Simulation summary

Task: estimate the r2SCAN result for the (101) face of CuAsTe (Pbcn).
Answer: γ$_{surf}$ 0.48 J m-2

Task: estimate the r2SCAN+U result for FeTa$_{2}$S$_{6}$ (P1).
Answer: magnetic moment per atom 0.00 Bohr magnetons per atom

Task: estimate the r2SCAN+rVV10 result for the (130) face of SiClF$_{3}$ (Cmc2$_{1}$).
Answer: γ$_{surf}$ 0.09 J m-2

Q: What does r2SCAN give for Zr$_{2}$Zn (I4/mmm)?
A: The magnetic moment per atom is 0.00 Bohr magnetons per atom.

Task: estimate the GW (G0W0 from r2SCAN) result for BeGeN$_{2}$ (Pna2$_{1}$) (start: r²SCAN).
Answer: calculated E$_{gap}$ 5.49 eV
In the lab, BeGeN2 (Pmc21) shows a band gap of 4.9 eV (powder, diffuse reflectance).

Task: estimate the r2SCAN+rVV10 result for the (111) face of C$_{6}$H$_{14}$N$_{4}$ (C2/c).
Answer: γ$_{surf}$ 0.16 J m-2

Q: What does r2SCAN+U+rVV10 give for CuTiF$_{6}$ (P-1)?
A: The heat of formation is -2.97 eV/atom.

Q: What does r2SCAN give for Co$_{5}$Ir$_{3}$ (C2/c)?
A: The magnetic moment per atom is 1.35 Bohr magnetons per atom.

Q: What does derived from r2SCAN and from the RPA on formation and cohesion (on r2SCAN's orbitals) give for Zr$_{8}$N$_{5}$ (P-4m2)?
A: The absolute deviation of the functional's formation energy E$_{f}$ from the RPA value is 0.085 eV/atom.

Q: What does r2SCAN give for AlSi$_{2}$P (I-42d)?
A: The heat of formation is -0.01 eV/atom.

Task: estimate the r2SCAN result for YFe$_{4}$Si$_{2}$ (Pnnm).
Answer: G-modulus 76 GPa and Young's modulus of elasticity 193 GPa

Q: What does r2SCAN give for Mg$_{2}$SnS$_{4}$ (Pnma)?
A: The G-modulus is 29 GPa and the Young's modulus of elasticity is 73 GPa.

Q: What does HSE06 give for Al$_{2}$GeTe (I-42d)?
A: The calculated E$_{gap}$ is 1.61 eV.

Q: What does r2SCAN+rVV10 give for SrO2 (I4/mmm)?
A: The magnetic moment per atom is 0.00 Bohr magnetons per atom.

Task: estimate the HSE06 result for scheelite-type SrMoO$_{4}$ (I4$_{1}$/a).
Answer: calculated E$_{gap}$ 5.25 eV

Task: estimate the a fit to the RPA's screening (on r2SCAN's bands) result for Ga2SnSiS6 (Fdd2).
Answer: inverse range of the dielectric screening 1.22 Å⁻¹

Q: What does r2SCAN give for CoPd$_{7}$ (I4/mmm)?
A: The magnetic moment per atom is 0.55 Bohr magnetons per atom.

Q: What does r2SCAN give for VPt$_{8}$ (I4/mmm) (remark: the magnetic order is undecided)?
A: The maximum local magnetic moment is 0.58 μB, the net magnetization is 0.01 T, the Fermi-level spin polarization magnitude is 13 % and the min(E$_{non}$-FM) − E$_{FM}$ is 2 meV per magnetic atom.

Task: estimate the r2SCAN+rVV10 result for Na$_{3}$Ca$_{3}$AlAs$_{4}$ (P6$_{3}$mc).
Answer: density ρ 3.15 g/cm^3, energy relative to the most stable decomposition products -33 meV/atom and cohesive energy E$_{c}$ 3.41 eV/atom

Q: What does r2SCAN+U give for NiTiTeO6 (#102)?
A: The maximum local magnetic moment is 1.71 μB, the net magnetization is 0.00 T and the min(E$_{non}$-FM) − E$_{FM}$ is -5 meV per magnetic atom.

Q: What does the RPA on the volume (on r2SCAN's orbitals) give for MgHgTe2 (I-42d)?
A: The RPA equilibrium volume is 33.93 Å3/atom.

Q: What does r2SCAN give for CaIn$_{3}$ (Pm-3m) (non-spin-polarized)?
A: The heat of formation is -0.42 eV/atom.

Q: What does r2SCAN give for the (107) face of Fe$_{2}$Ir$_{3}$ (I4/mmm)?
A: The γ$_{surf}$ is 2.54 J m-2.

Task: estimate the r2SCAN result for the (130) face of Hf$_{3}$SiC (Cmcm).
Answer: WF 4.07 eV